First-principles data

At the PBE level, the barium iron lead oxide BaFe2PbO6 (P4/mmm, no. 123) (ε_biax = -1.6% in the (001) plane) (remark: doubtful) shows an energy difference ΔE with respect to the unstrained lattice of 4.713 meV/atom.

At the PET-MAD-S 1.6 (machine-learned potential) level, WSbO5 (Pnma) shows a min. optical phonon freq. at Γ (imag. as negative) of -242.6 cm^-1.

According to AM05, Pd4GeSi (P-6m2, no. 187) (under 2.5 GPa pressure) has a calculated band-gap energy of 0.0 eV.

According to PBE, the barium silicide BaSi2 (I41/amd, no. 141) has a calculated band-gap energy of 0.0 eV. Experimentally, BaSi2 (Pnma) has a band gap of 1.3 eV.

At the PBEsol level, a 2D sheet of niobium tungsten sulfide NbW3S8 (uniaxially strained by +1.2% along a shortest lattice vector) shows a density of states within about 0.2 eV of the Fermi energy of 0.293 states/eV per atom, an energy difference ΔE with respect to the unstrained lattice of 1.515 meV/atom and a σ2D (uniaxial, tensile positive) of 1.535 N/m.

According to r2SCAN, CSiO4 (I41md) (+2.4% uniaxial strain along [110]) has an average electron effective mass of 0.48 m0.

According to rSCAN, intermetallic Hf2Zr3Pb (P-6m2, no. 187) has a density of states within about 0.2 eV of the Fermi energy of 0.680 states/eV per atom.

At the SCAN level, SnSiO4 (F-43m, no. 216) shows an average electron effective mass of 0.50 m0.

At the PBEsol level, the strontium titanium oxide SrTiO3 (R3m, no. 160) shows a cell volume per atom of 12 Å^3/atom. Measurements on SrTiO3 (Pm-3m) find a volume of 11.85 Å³/atom (diffraction).

According to B3LYP, the cobalt zinc telluride CoZnTe2 (P-4m2, no. 115) (ε_biax = +3% in the (001) plane) has a highest spin magnetic moment among all atomic sites of 2.273 μ_B.

At the rev-vdW-DF2 level, the tungsten molybdenum telluride WMo3Te8 (Pmm2, no. 25) (uniaxial strain ε = +0.5% along [100]) shows a lattice parameter along the a axis of 3.552 Å, a length of lattice vector b of 14.06 Å, a unit-cell edge length c of 6.117 Å, a ρ_calc of 8.112 g/cc, a mean nearest-neighbour distance of 2.731 Å and a d_min(Te–first shell) of 2.730 Å.

At the PBEsol level, the hafnium titanium nitride Hf3TiN4 (Pm-3m, no. 221) shows a ρ_calc of 12.16 g/cc, a mean nearest-neighbour distance of 2.218 Å, a lattice parameter along the a axis of 4.436 Å and an average distance from the Hf site to its 6 nearest neighbors of 2.218 Å.

According to PET-MAD-S 1.6 (machine-learned potential), TiHfSiN (R3m) has an isotropic shear modulus μ (Hill approximation) of 92.37 GPa, a Young's modulus (Voigt–Reuss–Hill average) of 233.2 GPa, a C11 of 266.6 GPa, a C12 of 84.19 GPa, a C13 of 113.6 GPa and a C33 of 332.4 GPa.

At the PBE level, intermetallic Cu2Pt3 (P-3m1, no. 164) shows a ρ × λ parallel to the c axis of 6.708 10⁻¹⁶ Ω m².

At the LDA level, the indium gallium phosphide In4GaP5 (Cm, no. 8) (ε_biax = +3% in the (010) plane) shows a maximum distance from In to its first-shell neighbors of 2.589 Å and a lattice strain Δd/d0 of the (010) planes of -1.835 %.

According to PBE, wurtzite ZnS (remark: without LO-TO splitting) has a highest-frequency Γ mode without LO–TO splitting of 322 cm^-1. In the lab, ZnS (F-43m) shows a highest zone-centre phonon of 278 cm⁻¹ (at 16 K, by Raman scattering).

According to PET-OMat-S (machine-learned potential), the potassium platinum palladium carbide K4PtPdC4 (P-3m1, no. 164) has a min. optical phonon freq. at Γ (imag. as negative) of 40.38 cm^-1.

At the SCAN level, Fe2PI (P-6m2) (remark: doubtful: it includes the strain energy of another functional's geometry) shows a formation energy from the elements of 0.1 eV/atom.

According to PBE, B3 AlAs (uniaxial strain ε = -1.2% along [001]) has a static εr of 12. In the lab, unstrained AlAs (zincblende, F-43m) shows a static permittivity of 10.16.

At the LDA level, Au5HI4 (I4/mmm, no. 139) shows a cell volume per atom of 29 Å^3/atom.

At the MACE-MPA-0 (machine-learned potential) level, the strontium calcium tantalum oxide SrCaTa2O6 (I-42m, no. 121) (ε_biax = +1.5% in the (110) plane) shows an energy difference ΔE with respect to the unstrained lattice of 6.875 meV/atom and an average of the two in-plane principal stresses (tension taken as positive) of 5.490 GPa.

At the SCAN level, intermetallic TiWIr2 (P4/mmm, no. 123) shows a density of states within about 0.2 eV of the Fermi energy of 0.707 states/eV per atom and a Fermi-surface average of vF of 4.973 10⁵ m/s.

According to MACE-MPA-0 (machine-learned potential), GeV2C2Sn (P3m1, no. 156) has an isotropic shear modulus μ (Hill approximation) of 26.82 GPa, a Young's modulus (Voigt–Reuss–Hill average) of 74.15 GPa, a C11 of 156.5 GPa, a C12 of 105.3 GPa, a C13 of 80.72 GPa and a C33 of 119.2 GPa.

At the PBEsol level, the cobalt silicide CoSi (P63/mmc, no. 194) shows a ρ_calc of 6.007 g/cc, a mean nearest-neighbour distance of 2.295 Å, a lattice parameter along the a axis of 3.342 Å, a unit-cell edge length c of 4.974 Å and a smallest separation between any cobalt atom and another atom of 2.295 Å. In the lab, CoSi (cubic, P213) shows a density of 6.6 g/cm³.